alpha-GeTe, +1.5% biaxial strain in the (0001) plane, other dimensions held | PBE | theoretical E$_{gap}$: 0.59 eV [experiment: unstrained GeTe (R3m): optical gap = 0.8 eV (crystalline, approximate absorption edge, probably Burstein-shifted above the true gap)]
GeSi3 (P3m1), -3% biaxial strain in the (0001) plane, other dimensions held | HSE06@PBE | theoretical E$_{gap}$: 0.83 eV
AlN (F$\bar{4}$3m, No. 216) | GW (G₀W₀@PBEsol) | theoretical E$_{gap}$: 4.77 eV [experiment: band gap = 5.4 eV (zincblende, indirect)]
rocksalt PbTe (Fm$\bar{3}$m, No. 225), +1.5% biaxial strain in the (001) plane, other dimensions held | PBEsol0 | theoretical E$_{gap}$: 1.59 eV [experiment: unstrained PbTe (rock salt, Fm-3m): band gap = 0.31 eV (300 K)]
A15 V$_{3}$Sn (Pm$\bar{3}$n, No. 223) | r2SCAN | theoretical E$_{gap}$: 0.00 eV [experiment: band gap = 0 eV (a metal, no gap)]
hcp Mg (P63/mmc), -3% biaxial strain in the (0001) plane | PBEsol | theoretical E$_{gap}$: 0.00 eV [experiment: unstrained Mg (P63/mmc): band gap = 0 eV (a metal, no gap)]
rocksalt NaF | GW (G₀W₀@PBE) | theoretical E$_{gap}$: 10.56 eV [experiment: optical gap = 10.71 eV]
Cs$_{2}$AgYCl$_{6}$ (Fm$\bar{3}$m, No. 225) | PBE0@PBE | theoretical E$_{gap}$: 6.22 eV
CaCN$_{2}$ (R$\bar{3}$m, No. 166) | optB88-vdW | theoretical E$_{gap}$: 3.51 eV
B2AsSb (R3m), +3% uniaxial strain along [0001] | r2SCAN | theoretical E$_{gap}$: 0.71 eV
BeZnS2 (P63mc) | revTPSS | theoretical E$_{gap}$: 2.91 eV
ordered Mg$_{0.5}$Zn$_{0.5}$O (P$\bar{4}$m2, No. 115), -0.8% biaxial strain in the (100) plane | HSE06@PBE | theoretical E$_{gap}$: 3.75 eV [experiment: Mg0.5Zn0.5O (alloy, P63mc): band gap = 4.5 eV (film)]
NaNCO (R3m, No. 160), +2% biaxial strain in the (0001) plane, other dimensions held | optB88-vdW | theoretical E$_{gap}$: 4.39 eV
P-Ti$_{3}$AlC, -0.75% biaxial strain in the (001) plane | PBE | theoretical E$_{gap}$: 0.00 eV
YGaN$_{2}$ (P3m1, No. 156), -3% biaxial strain in the (0001) plane | PBE | theoretical E$_{gap}$: 1.01 eV
Li2CN2 (I4/mmm), +1.5% biaxial strain in the (001) plane | HSE06 | theoretical E$_{gap}$: 4.88 eV
vacancy-ordered double perovskite Cs$_{2}$TeI$_{6}$, at 0.5 GPa | HSEsol | theoretical E$_{gap}$: 1.85 eV [experiment: Cs2TeI6 (Fm-3m) at ambient pressure: band gap = 1.5 eV (powder, 300 K, UV-vis absorption)]
Sr3NBi (Pm-3m) | HSE06@PBE | theoretical E$_{gap}$: 1.13 eV [experiment: optical gap = 0.89 eV (at an unstated temperature, by diffuse reflectance, on a powder)]
hexagonal La$_{2}$O$_{2}$S | LDA | theoretical E$_{gap}$: 2.84 eV
LiScS2 (R-3m), at 2 GPa | MS2 | theoretical E$_{gap}$: 1.82 eV
MgCN$_{2}$ (R$\bar{3}$m, No. 166) | HSEsol | theoretical E$_{gap}$: 5.02 eV
zircon-type LaPO$_{4}$ | HSE06 | theoretical E$_{gap}$: 7.46 eV [experiment: LaPO4 (P21/c): band gap = 8.7 eV]
Cu (Fm$\bar{3}$m, No. 225), -2.25% biaxial strain in the (001) plane, other dimensions held | PBE | theoretical E$_{gap}$: 0.00 eV [experiment: unstrained Cu (Fm-3m): band gap = 0 eV (a metal, no gap)]
TiTaVAl$_{5}$ (P4/mmm, No. 123) | PBEsol | theoretical E$_{gap}$: 0.00 eV
chalcopyrite ZnSnAs$_{2}$ (I$\bar{4}$2d, No. 122) | HSE06+D3(BJ) | theoretical E$_{gap}$: 0.73 eV [experiment: band gap = 0.7 eV (polycrystal, thermal gap from Arrhenius slope of high-temperature conductivity)]
Cs3NaF4 (Pm-3m) | PBE0@PBE | theoretical E$_{gap}$: 7.15 eV
zincblende CdS | PBE | theoretical E$_{gap}$: 1.13 eV [experiment: band gap = 2.42 eV (sphalerite, 298 K)]
vacancy-ordered double perovskite Rb$_{2}$TiCl$_{6}$ (Fm$\bar{3}$m, No. 225) | GLLB-SC | theoretical E$_{gap}$: 3.82 eV
SbAlN2 (R-3m) | LDA | theoretical E$_{gap}$: 0.00 eV
HfGeN$_{2}$ (R3m, No. 160) | r2SCAN | theoretical E$_{gap}$: 0.69 eV
LaCdGe (P6$_{3}$mc, No. 186) | PBE | theoretical E$_{gap}$: 0.00 eV
zincblende AlAs, on the lattice of GaAs | AM05 | theoretical E$_{gap}$: 1.43 eV [experiment: unstrained AlAs (cubic, F-43m): band gap = 2.16 eV (indirect)]